First-principles data

Compound; Space group; System; Theory; Remark; Result; experiment
CsCl-type ZrRu; -; -2.4% (001) biaxial strain; PET-OMAD-S (machine-learned potential); without LO-TO splitting; highest zone-center phonon 195 cm⁻¹; -
Li₄Au₃Cu₃Ge₂; Cm, No. 8; +1.2% (010) biaxial strain; PET-MAD-S 1.6 (machine-learned potential); -; volume 16 Å³ per atom; -
titanium monosilicide; F-43m, No. 216; -; HSE; doubtful: the step to a band edge, which was taken from another method's bands, may not hold here; calculated smallest direct gap 0.640 eV; -
HfTi₂V₂N₅; R-3m, No. 166; ε_[0001] = -1.6%, uniaxial; GFN1-xTB (tight binding); doubtful: it relaxed to a cell whose proportions differ from the given one's by over 8%; "energy relative to the unstrained cell 1.468 meV/atom; uniaxial stress, positive in tension -4.841 GPa"; -
CdHgCl₂Br₂; P2₁/m, No. 11; ε_[010] = +1.6%, uniaxial; vdW-DF2; -; hole mass (harmonic mean over directions) 1.202 m_e; -
L12 VPd₃; -; -; SevenNet-l3i5 (machine-learned potential); not the ground state; bulk modulus 178 GPa; VPd3 (I4/mmm): bulk modulus 180.3 GPa (ultrasonic sound velocities at 10 MHz)
ScTiBiAlO6; R3; -1.6% biaxial strain in the (0001) plane; CHGNet 0.3.0 (machine-learned potential); -; volume 12 Å³ per atom; -
RbGaCuAs₂; P-4m2, No. 115; at p = 4 GPa; LDA; -; "lattice constant a 3.761 Å; lattice constant c 8.187 Å; density 5.286 g/cm³; mean distance to the nearest neighbour 2.586 Å; shortest distance from Rb to its first shell of neighbours 3.154 Å; longest distance from Rb to its first shell of neighbours 3.154 Å"; -
AgNaCl2; R-3m; -; GGA-PBEsol; -; "density 3.975 g/cm³; mean distance to the nearest neighbour 2.748 Å; lattice constant a 3.959 Å; lattice constant c 18.63 Å; mean distance from the Na site to its 6 nearest neighbours 2.794 Å"; -
Mg₃S₂Se; P3m1, No. 156; at p = 3 GPa; vdW-DF; -; volume 24 Å³ per atom; -
RbKH₄N₂; Pm, No. 6; ε_[100] = +0.75%, uniaxial; LDA; -; "lattice constant a 4.588 Å; lattice constant b 3.678 Å; lattice constant c 6.087 Å; density 2.559 g/cm³; mean distance to the nearest neighbour 1.467 Å; shortest distance from K to its first shell of neighbours 2.767 Å"; -
Zr₂AsN₂; I4/mmm, No. 139; at p = 2 GPa; r²SCAN+rVV10; -; calculated band gap 0.0 eV; -